{"formula": "Na5CoSO2", "sg": "P4/mmm, #123", "xc": "revTPSS", "largest spin moment on one atom [μB]": 1.764}
{"formula": "MgCu3O4", "sg": "P-43m, #215", "case": "P = 4 GPa", "xc": "PBE", "largest spin moment on one atom [μB]": 0.535}
{"formula": "MnZn", "sg": "Pm-3m", "experiment": "Mn0.50Zn0.50 (alloy, β1, CsCl type, Pm-3m): ordered moment 3.4 μB (for Mn, canted, total Mn moment, neutron diffraction)", "xc": "PW91", "remark": "not the ground state", "largest spin moment on one atom [μB]": 3.104}
{"formula": "Pb2Mn2Si2O9", "sg": "C222_1, #20", "xc": "r²SCAN", "largest spin moment on one atom [μB]": 3.740}
{"formula": "Ti3Rh3Co2", "sg": "Pbam", "xc": "PBE", "largest spin moment on one atom [μB]": 0.000}
{"formula": "RbZnNiF6", "sg": "Imma, #74", "xc": "PBE+U", "largest spin moment on one atom [μB]": 2.300}
{"formula": "W2MnNi3Ga2", "sg": "Pn-3m, #224", "xc": "PBE", "largest spin moment on one atom [μB]": 0.930}
{"formula": "RbCaV3O9", "sg": "P-6c2", "xc": "PBE+U", "largest spin moment on one atom [μB]": 0.000}
{"formula": "ScBi2FeO6", "sg": "R3, #146", "case": "under biaxial strain of +1.5% in the (0001) plane", "xc": "HSE06", "remark": "not the ground state", "largest spin moment on one atom [μB]": 3.991}
{"formula": "InSbNi2O6", "sg": "R3, #146", "case": "under biaxial strain of +2% in the (0001) plane", "experiment": "InSbNi2O6 (R3): ordered moment 1.89 μB (for Ni, at 1.7 K, by neutron diffraction, on a powder)", "xc": "PW91+U", "largest spin moment on one atom [μB]": 1.722}
{"formula": "Mn5O8", "sg": "C2/m, #12", "case": "under biaxial strain of +2% in the (001) plane", "experiment": "unstrained Mn5O8 (C2/m): ordered moment 3.8 μB (for Mn, 9 K, neutron powder diffraction)", "xc": "PBEsol", "remark": "doubtful: this method may have relaxed the cell to another structure than the given one", "largest spin moment on one atom [μB]": 4.007, "energy relative to the unstrained cell [meV/atom]": 5.063, "mean in-plane stress, positive in tension [GPa]": 4.303}
{"formula": "CaCo2O3", "sg": "Pmmn", "xc": "r²SCAN", "largest spin moment on one atom [μB]": 2.540}